lead(II) oxide (Fm-3m, cubic) by Hartree-Fock -> atomic volume 19.0 Å³/atom [measured: PbO (P4/nmm): volume = 19.84 Å³/atom (diffraction)]
palladium diselenide (P63/mmc, hexagonal) by RPA@r²SCAN -> ΔE vs. 1T structure 294.8 meV per atom
ordered Mg0.6Hg0.4S0.6Te0.4 (I-4m2, tetragonal) by PET-MAD-S 1.6 (machine-learned potential) -> E_form -0.93 eV per atom
ordered Ba0.5Sr0.5RhO3 (P3m1, trigonal) by MS2 -> electronic density of states near the Fermi level (within about 0.2 eV) 0.544 states/eV per atom
In2STe2 (Imm2, orthorhombic) by PET-OMAD-S (machine-learned potential) -> E_form -0.34 eV per atom
VCo2Pt (P4/mmm, tetragonal) by SevenNet-0 (machine-learned potential) (remark: without LO-TO splitting) -> top zone-centre optical mode 203 cm⁻¹
ZnAl4As4S (R3m, rhombohedral), (0001) in-plane biaxial strain of -3.6% by MACE-MPA-0+D3(BJ) (machine-learned potential) -> atomic volume 21.1 Å³/atom
Pd7Pb (Fm-3m, cubic) by GFN1-xTB (tight binding) -> Voigt–Reuss–Hill shear modulus 30.25 GPa, Hill-averaged Young's modulus 84.70 GPa, C11 166.7 GPa, C12 129.0 GPa, C44 41.53 GPa, Poisson's ratio (Hill) 0.400
MgMoN2 (R-3m) by mTASK -> calculated band gap E_g 0.00 eV
ordered GeS1.5Te0.5, 2D sheet, in-plane strain: +1.6%, biaxial by HSE06 hybrid DFT -> electronic density of states near the Fermi level (within about 0.2 eV) 0.157 states/eV per atom
Zr3Bi2Sb (Cmcm, orthorhombic) by MACE-MPA-0 (machine-learned potential) -> Voigt–Reuss–Hill shear modulus 55.36 GPa, Hill-averaged Young's modulus 135.3 GPa, Poisson's ratio (Hill) 0.222, polycrystalline longitudinal sound velocity 4.131 km s⁻¹, v_t (polycrystal) 2.470 km s⁻¹, Debye temperature from elastic constants 279.0 K
TaPt7 (C2/m, monoclinic) by WC (remark: doubtful: it includes the strain energy of another functional's geometry) -> E_form -0.41 eV per atom
Ba2LuRuO6 (Fm-3m, cubic), initially in the Fm-3m phase by HSE06 hybrid DFT -> atomic volume 14.2 Å³/atom [measured: volume = 14.15 Å³/atom (diffraction)]
BiAs3Te6 (P21/m, monoclinic) by DFT (PBEsol) -> atomic volume 30.6 Å³/atom
ordered HfPtZn0.75Cd0.25 (P-1, triclinic), (010) in-plane biaxial strain of +1.2% by r2SCAN meta-GGA -> distance from zinc to the furthest atom in its first coordination sphere 3.310 angstrom, out-of-plane strain normal to (010) -0.986 %
CaCoAuSi2 (I-4m2, tetragonal) by r2SCAN meta-GGA -> net magnetic moment μ 0.28 Bohr magnetons per atom
Lu3ZrRu4 (C2/m, monoclinic) by HSEsol -> electronic density of states near the Fermi level (within about 0.4 eV) 0.455 states/eV per atom
SnTiO3 (Amm2, orthorhombic), at the lattice parameters of GeTiO3 by MS2 -> reciprocal of the direction-averaged inverse hole effective mass 0.413 m0
HfSnSe4 (P-3m1, trigonal), (0001) in-plane biaxial strain of -1% by r²SCAN+rVV10 -> ΔE vs. the undeformed cell 2.387 meV per atom, average in-plane stress (tensile positive) -1.494 GPa
ordered Ga0.125Al0.875Sb0.25As0.75 (Pm, monoclinic) by DFT (PBEsol) -> atomic volume 24.4 Å³/atom
Pb3CdS4 (I4/mmm, tetragonal) by vdW-DF-C09 (remark: doubtful: it includes the strain energy of another functional's geometry) -> E_form -0.77 eV per atom
Cs2InBiI6 (Fm-3m, cubic), (111) in-plane biaxial strain of +1.5% by HSE06 hybrid DFT -> a-axis lattice constant 12.70 angstrom, mass per unit volume 4.382 g cm⁻³, ⟨d_NN⟩ 3.345 angstrom, smallest first-neighbour distance of bismuth 3.077 angstrom, distance from bismuth to the furthest atom in its first coordination sphere 3.077 angstrom, out-of-plane strain normal to (111) -1.709 %
CuAlSeTe (R3m, rhombohedral) by WC -> calculated band gap E_g 0.00 eV
Sc4ZrFe5 (P4/mmm) by MACE-MPA-0 (machine-learned potential) -> compression modulus 118 GPa